* Sb3AsS6 [Pmc21, #26]: HSE06 calculated VBM–CBM gap 1.45 eV
* SrBON [R-3c]: HSE06 calculated VBM–CBM gap 4.77 eV
* InSbSe3 [Pnma, #62]: HSE06+D3 calculated VBM–CBM gap 1.49 eV [observed: band gap = 0.92 eV (optical measurement)]
* thulium orthochromite [Pnma, #62]: HSE06 (remark: 4f levels left out) calculated VBM–CBM gap 4.45 eV [observed: optical gap = 3.29 eV (from a Tauc plot for a direct gap, at an unstated temperature, by diffuse reflectance, on a powder)]
* HfOS [P213]: DD-r2SCANH with spin-orbit coupling calculated VBM–CBM gap 4.22 eV
* RbBiTe2 [R-3m, #166]: HSE06 calculated VBM–CBM gap 1.60 eV
* Hf3Te2 [I4/mmm]: r2SCAN+D4 calculated VBM–CBM gap 0.00 eV
* Li3TbTe3 [R-3, #148]: HSE06 (remark: 4f levels left out) calculated VBM–CBM gap 2.51 eV
* RbNaTa2O6 [Amm2, #38]: DD-RSH-CAM with spin-orbit coupling calculated VBM–CBM gap 4.58 eV
* cubic lead titanate [Pm-3m, #221]: HSE06 calculated VBM–CBM gap 2.73 eV
* Bi3InS6 [R3m, #160]: HSE06 calculated VBM–CBM gap 1.46 eV
* CaB2C2 [I4/mcm, #140]: HSE06 calculated VBM–CBM gap 0.99 eV
* Hg3GeO4 [P1, #1]: DD-r2SCANH with spin-orbit coupling calculated VBM–CBM gap 3.33 eV
* Cu2CdO4 [I41/a, #88]: r2SCAN+U calculated VBM–CBM gap 0.60 eV
* Sc2SeS2 [Immm]: r2SCAN calculated VBM–CBM gap 1.59 eV
* IrAs3O9 [C2/c, #15]: HSE06 calculated VBM–CBM gap 2.08 eV